First-principles data

Task: estimate the M08-HX result for Al₅GaAs₆ (C222).
Answer: theoretical band gap Eg 3.96 eV

Q: What does MACE-MPA-0 (machine-learned potential) give for fluorite-type Al₂Pt?
A: The mean atomic volume is 17.4 A^3/atom.
When it is measured, the volume is 17.20 Å³/atom (diffraction).

Task: estimate the PET-MAD-S 1.6 (machine-learned potential) result for Te₃SeO₈ (C2) (remark: without LO-TO splitting).
Answer: ω_max(Γ) 814 cm-1

Task: estimate the DFT (r2SCAN) result for GaAlBAs3 (P3m1) (-1.5% biaxial strain in the (0001) plane).
Answer: mean atomic volume 19.3 A^3/atom

Q: What does DFT-PBEsol give for ZrSSe (Pnma)?
A: The Hill shear modulus is 35.27 GPa, the modulus of elasticity (Hill average) is 92.14 GPa, the Voigt-Reuss-Hill Poisson ratio ν_VRH is 0.306, the longitudinal wave speed cL in a polycrystal is 4.859 km s⁻¹ and the transverse elastic wave velocity in the polycrystal is 2.568 km s⁻¹.

Q: What does GAM give for InCaO₆I (P312)?
A: The static εr is 9.8.

Task: estimate the TASK result for Zn4AsPN6 (Cm).
Answer: theoretical band gap Eg 3.19 eV

Task: estimate the DFT (r2SCAN) result for AlGaNAs (P222₁) (+2% (010) biaxial strain, out-of-plane dimension fixed).
Answer: ΔE vs. the undeformed cell 9.699 meV/atom and mean biaxial stress (tension positive) 4.655 GPa

Q: What does DFT-PBEsol give for Al₆RhNi₃Nb₂ (I4mm) (at 5 GPa) (remark: without LO-TO splitting)?
A: The ω_max(Γ) is 380 cm-1.

Q: What does hybrid DFT (HSE06) give for Ga₂MnSe₄ (I4̄2m)?
A: The net spin moment is 0.00 μB per atom.

Task: estimate the DFT-PBEsol result for ZrGe (Cmcm) (biaxial ε∥ = +1.5%, (001) plane).
Answer: theoretical band gap Eg 0.00 eV
Experiment gives unstrained ZrGe (Pnma) a band gap of 0 eV (metallic, no gap).

Q: What does DFT-PBEsol give for Nb₈TiHf (Cmmm) (+4.5% (010) biaxial strain, out-of-plane dimension fixed) (remark: without LO-TO splitting)?
A: The ω_max(Γ) is 198 cm-1.

Task: estimate the N12 result for CrTi₂Mg (P4/mmm).
Answer: DOS near EF (about ±0.2 eV) 1.014 states/eV per atom, average vF 1.993 10⁵ m/s, Hill shear modulus 14.94 GPa, modulus of elasticity (Hill average) 42.46 GPa, C11 200.4 GPa and C12 56.61 GPa

Q: What does hybrid DFT (HSE06) give for GaV₄ZnC₂ (P6̄m2) (using the MgV₄GaC₂ cell parameters)?
A: The DOS near EF (about ±0.2 eV) is 0.356 states/eV per atom.

Task: estimate the DFT (r2SCAN) result for AlLa₂Si₂ (Immm).
Answer: E_f -0.69 eV per atom

Task: estimate the revPBE0 result for Mg2SeTe (P3m1) (at 1.5 GPa).
Answer: mean atomic volume 29.3 A^3/atom